How well do first-principles methods describe KNbO3 (Pm-3m)?

Density. Calculations give 4.719 g/cm³ with GGA-PBEsol, 4.741 g/cm³ with HSE, 4.582 g/cm³ with GGA-PBE, 4.62 g/cm³ with B3LYP, 4.73 g/cm³ with r²SCANh and 4.68 g/cm³ with r²SCAN. In the lab it is 4.634 g/cm³ (cubic perovskite, calculated from crystal structure).

Electronic dielectric constant. Calculations give 5.24 with HSE06, on the structure from B3LYP, 5.11 with r²SCAN shifted to the HSE06 gap, 6.498 with GGA-PBE, 5.3 with B3LYP and 6.493 with GGA-PBEsol. Measurements give 4.69.

Lattice constant a. Calculations give 4.04 Å with BEEF-vdW, 3.987 Å with r²SCAN+rVV10, 3.995 Å with MS2, 4.001 Å with vdW-DF3-opt2, 3.954 Å with LDA, 3.997 Å with r²SCAN, 4.058 Å with RPBE, 3.98 Å with HSE, 3.986 Å with GGA-PBEsol, 3.984 Å with r²SCANh, 4.037 Å with rVV10, 3.981 Å with PBE0, 4.026 Å with GGA-PBE and 3.966 Å with r²SCAN0. Experiment gives 4.022 Å (cubic, phase above 435 C).